Calculations on K3AcNp2S6 in C2/m with r2SCAN+rVV10 yield an atomic volume of 28.2 Å³/atom.
With r²SCAN, we obtain for trigonal DyHoCF2 in P3m1 an atomic volume of 14.4 Å³/atom.
Calculations on tetragonal YbSi3 in I4/mmm with r²SCAN yield an atomic volume of 17.0 Å³/atom. In the lab, YbSi3 (I4/mmm) shows a volume of 17.10 Å³/atom (293 K, diffraction).
With r2SCAN+rVV10, we obtain for tetragonal YBiS in P4/nmm an atomic volume of 28.7 Å³/atom.
With r2SCAN+U, we obtain for orthorhombic Rb2Cr2O(AsO4)2 in Pnma an atomic volume of 15.0 Å³/atom.
With r²SCAN, we obtain for YMgAl in P63/mmc an atomic volume of 22.9 Å³/atom.
Calculations on tetragonal Sr2Ni4Ga3Si in P-4m2 with r²SCAN yield an atomic volume of 17.3 Å³/atom.
Calculations on PtSbAs in P213 with r²SCAN yield an atomic volume of 20.4 Å³/atom.
With r²SCAN, we obtain for trigonal Ce2N2H in P-3m1 an atomic volume of 15.5 Å³/atom.
With r²SCAN, we obtain for tetragonal ordered Sr0.5Ca0.5La in P4mm an atomic volume of 43.4 Å³/atom.
With r2SCAN+rVV10, we obtain for trigonal Cs2In6Ge3Te14 in P-3m1 an atomic volume of 37.6 Å³/atom. Measurements on it find a volume of 37.08 Å³/atom (293 K, diffraction).
With r²SCAN, we obtain for trigonal Cs3NdNb2O8 in P-3m1 an atomic volume of 21.3 Å³/atom.
Calculations on monoclinic Cu2GaAlO2(AsO4)2 in P21 with r²SCAN yield an atomic volume of 13.2 Å³/atom.
Calculations on rhombohedral Hf2Fe3Ir in R-3m with r²SCAN yield an atomic volume of 15.2 Å³/atom.
With r²SCAN, we obtain for Rb2PtF8 in C2/m an atomic volume of 20.2 Å³/atom.
With r²SCAN, we obtain for cubic Ti4Cu2N in Fd-3m an atomic volume of 13.2 Å³/atom.
Calculations on C14H8CuF4N4O4 in P-1 with r2SCAN+rVV10 yield an atomic volume of 10.3 Å³/atom. As measured, it has a volume of 11.05 Å³/atom (293 K, diffraction).
With r²SCAN, we obtain for La2Ni16Zn in R3m an atomic volume of 12.9 Å³/atom.
Calculations on monoclinic SnTe2S6 in C2/m with r2SCAN+rVV10 yield an atomic volume of 24.4 Å³/atom.
With r²SCAN, we obtain for orthorhombic CrMnRuSi in Imm2 an atomic volume of 12.9 Å³/atom.
Calculations on tetragonal TaRu2Pt in P4/mmm with r²SCAN yield an atomic volume of 14.8 Å³/atom.
With r²SCAN, we obtain for tetragonal BaRuIn2Ga in P4/mmm an atomic volume of 26.1 Å³/atom.
With r2SCAN+rVV10, we obtain for triclinic C12H13CsO9 in P-1 an atomic volume of 9.4 Å³/atom.
Calculations on monoclinic KGa(SeO4)2 in C2/m with r²SCAN yield an atomic volume of 14.6 Å³/atom.